At the MACE-MPA-0 (machine-learned potential) level, monoclinic Al3 Ga1 S2 Se3 (Cm) shows a G_H of 27.36 GPa, an E_Hill of 68.43 GPa, a maximum zone-centre phonon frequency ω_max of the modelled cell of 352.5 cm⁻¹, a Hill-averaged Poisson ratio of 0.250, an isotropic aggregate V_P of 4.558 km s⁻¹ and a transverse sound velocity v_t of the polycrystalline aggregate of 2.630 km s⁻¹.

According to r2SCAN+D3(BJ)-ATM, monoclinic copper germanium selenide (Cc) has a heat of formation of -0.28 eV per atom. In experiments on Cu2GeSe3 (Cc), the formation enthalpy is -170 kJ/mol, or -0.3 eV per atom (at 298 K, by electromotive force measurements).

According to PBEsol, trigonal Ag3 Co2 Cu1(11-20) surface (P3m1) (6.7 Å thin film) has a net magnetic moment μ of 0.56 μB/atom.

According to r2SCAN, rhombohedral I6 In2 Rb1 Y1 (R3) has an a-axis length of 8.648 Å and a unit-cell edge length c of 22.37 Å.

At the LDA level, MgV2O2F8 (C2/m) (remark: doubtful: it includes the strain energy of another functional's geometry) shows a heat of formation of -3.15 eV per atom.

According to SOGGA11, monoclinic C1 Ge5 Si2 (Cm) has a density of states N(E) averaged over approximately E_F ± 0.4 eV of 0.100 states/eV per atom.

According to r2SCAN, S_Se in a sheet of tantalum diselenide (1 in every 24 substituted) has a calculated energy of the lowest unoccupied state relative to the highest occupied state of 0.000 eV.

According to HSE06, SrRh2SiAs (I4mm) has a calculated energy gap of 0.00 eV.